{"compound": "LaRuSi", "space_group": "P4/nmm", "system": "-4.5% biaxial strain in the (001) plane", "method": "PBEsol", "unit cell dimension a [Å]": 4.020, "lattice parameter c [Å]": 7.385, "mass density [g/cc]": 7.459, "nearest-neighbor distance averaged over all atoms [Å]": 2.605, "minimum distance from Ru to its nearest neighbors [Å]": 2.377, "longest Ru bond length in the first coordination shell [Å]": 2.377, "experiment": "unstrained LaRuSi (P4/nmm): a = 4.211, c = 7.078 Å (diffraction)"}